Computed values

According to DFT-PBE, tetragonal Ga$_{2}$MgO$_{4}$ (space group I4$_{1}$/amd, No. 141) has a cell length a of 5.980 Å and a c-axis lattice parameter of 8.455 Å. According to PBE+D3(BJ), Zr3HfSe8 (space group Pmm2) has a cell length a of 3.734 Å, a lattice parameter b of 10.71 Å, a c-axis lattice parameter of 7.746 Å, a mass per unit volume of 5.813 g/cm^3, an avg. NN distance r$_{NN}$ of 2.596 Å and an average layer spacing d$_{avg}$ of 7.746 Å. At the DFT-PBEsol level, Hf at the Nb position (Hf$_{Nb}$) in rhombohedral ordered Ta$_{0.6}$Nb$_{0.4}$C (space group R-3m, No. 166) (25% Hf-doped) shows a cell length a of 3.152 Å, a c-axis lattice parameter of 38.64 Å, a mean distance between the dopant and its 6 nearest neighbours of 2.272 Å and a volumetric strain based on volume per atom of 0.966 %. According to DFT-PBEsol, tetragonal Si$_{3}$CGe$_{2}$ (space group I-4m2, No. 119) has a cell length a of 3.621 Å and a c-axis lattice parameter of 15.66 Å. At the DFT-PBEsol level, Sc at the Ca position (Sc$_{Ca}$) in hexagonal PbCdCa (space group P-62m, No. 189) (11.1% Sc-doped) shows a cell length a of 7.701 Å, a c-axis lattice parameter of 4.678 Å, a mean distance between the dopant and its 15 nearest neighbours of 3.564 Å and a volumetric strain based on volume per atom of -1.115 %. According to DFT (LDA), cubic Bi$_{3}$Sr$_{4}$ (space group I-43d, No. 220) has a cell length a of 9.908 Å. Experimentally, it has a = 10.101 Å (single crystal, single-crystal X-ray diffraction). At the DFT-PBEsol level, Mg2Pt3O8 (space group R-3m) shows a cell length a of 6.029 Å, a c-axis lattice parameter of 14.51 Å, a mass per unit volume of 8.308 g/cm^3, an avg. NN distance r$_{NN}$ of 2.034 Å and a smallest interatomic separation of 2.003 Å. At the r2SCAN+D3(BJ) level, Sc at the Ti position (Sc$_{Ti}$) in trigonal ordered Hf$_{0.5}$Ti$_{0.5}$S$_{2}$ (space group P-3m1, No. 164) (1 out of 4) shows a cell length a of 3.557 Å, a c-axis lattice parameter of 11.38 Å, a mean distance between the dopant and its 6 nearest neighbours of 2.543 Å and a volumetric strain based on volume per atom of 0.565 %.